Simulation summary

Formula; Space group; Case; Functional; Remark; Result; expt.
Al2Ga2PAs3; Pm; -; PET-OMat-S (machine-learned potential); -; ΔE_f -0.43 eV per atom; -
pyrite-type CdS2; #205; -; PET-MAD-S 1.6 (machine-learned potential); -; "Hill shear modulus 27.07 GPa; VRH-averaged elastic modulus E 70.90 GPa; second-order elastic constant C11 96.43 GPa; second-order elastic constant C12 44.98 GPa; second-order elastic constant C44 28.00 GPa; Poisson's ratio from the Hill-averaged bulk and shear moduli 0.310"; -
trigonal TaSi2C3; #156; uniaxial strain ε = +1.5% along [0001]; PBEsol; -; mean transverse strain ε_trans -0.262 %; -
monoclinic indium gallium aluminum phosphide (InGaAl2P4); #8; (001) in-plane biaxial strain of -1.5%; LDA; -; effective mass of electrons 0.33 m₀; -
LaBi3; Pm-3m; -; r2SCAN; -; average volume per atom 31.4 Å³/atom; -
delta-titanium dihydride; -; -; PBEsol; -; average volume per atom 7.0 Å³/atom; volume 7.25 Å³/atom (diffraction)
orthorhombic magnesium hafnium titanium oxide (MgHfTiO5); #38; (100) in-plane biaxial strain of -1%; PBEsol; -; "E_strained − E_unstrained 2.780 meV/atom; mean in-plane stress (negative in compression) -3.659 GPa"; -
Al4B3P7; Cm; -; PBE; -; "crystallographic density D_x 2.563 g/cm³; average distance from each atom to its closest neighbor 2.115 angstrom; a-axis length 15.92 angstrom; unit-cell parameter b 3.553 angstrom; lattice parameter c 8.857 angstrom; ∠(a, c) of the conventional cell 112.5 degrees"; -
beta-PdZn; #123; -; WC; -; "D(E) averaged from about 0.2 eV below to about 0.2 eV above E_F 0.206 states/eV per atom; ⟨v_F⟩ 11.86 10⁵ m/s"; -
chalcopyrite CuBS2; -; +2.4% biaxial strain parallel to (001), zero out-of-plane strain; GLLB-SC; -; calculated band gap 3.10 eV; CuBS2 (I-42d): optical gap 3.61 eV (at an unstated temperature, by diffuse reflectance, on a powder)
B1 barium sulphide; -; -; r2SCAN; -; melting temperature 2391 K; melting point 2227 °C, or 2500 K
trigonal Ti-Mo-Ni compound Ti2Mo3Ni; #156; -; revPBE; -; D(E) averaged from about 0.2 eV below to about 0.2 eV above E_F 1.161 states/eV per atom; -
tetragonal rubidium potassium silver oxide (Rb3K3Ag2O2); #115; -; PBE; -; calculated band gap 0.21 eV; -
PdPt3Ni4Si8; Pm; at 5 GPa; PBEsol; -; "a-axis length 7.812 angstrom; unit-cell parameter b 3.430 angstrom; lattice parameter c 7.815 angstrom; crystallographic density D_x 9.159 g/cm³; average distance from each atom to its closest neighbor 2.315 angstrom; smallest first-neighbour distance of silicon 2.244 angstrom"; -
trigonal scandium yttrium nitride (Sc2YN3); #164; (0001) in-plane biaxial strain of +1%; LDA; -; calculated band gap 0.00 eV; -
In5AlSb6; P-4m2; -; PBEsol; -; ΔE_f -0.07 eV per atom; -
orthorhombic Sr-Ni-Au-In compound SrNi2AuIn3; #59; -; PBE; -; "a-axis length 4.153 angstrom; unit-cell parameter b 8.090 angstrom; lattice parameter c 8.936 angstrom"; -
magnesite (magnesium carbonate); -; -; GW (G0W0@PBE); -; calculated band gap 8.39 eV; -
tetragonal BST50; #123; uniaxial strain ε = -2.4% along [100]; PBEsol; -; effective mass of electrons 0.54 m₀; -
cubic AlB3P4; #215; uniaxial strain ε = +0.5% along [111]; PBEsol; -; lowest ω_opt(Γ) (< 0 if imaginary) 207.8 cm⁻¹; -
tetragonal tantalum zirconium nitride (TaZrN); #129; at the lattice parameters of TaMoN; PBEsol; -; D(E) averaged from about 0.2 eV below to about 0.2 eV above E_F 0.632 states/eV per atom; -
orthorhombic palladium nickel germanide (PdNiGe2); #31; -; PBE; doubtful: it includes the strain energy of another functional's geometry; ΔE_f -0.30 eV per atom; -
orthorhombic Ir3PdGeSi; #51; under 9 GPa pressure; PBE; -; D(E) averaged from about 0.4 eV below to about 0.4 eV above E_F 0.534 states/eV per atom; -
orthorhombic zirconium titanium nitride (ZrTi2N3); #71; -; PBEsol; -; D(E) averaged from about 0.2 eV below to about 0.2 eV above E_F 0.408 states/eV per atom; -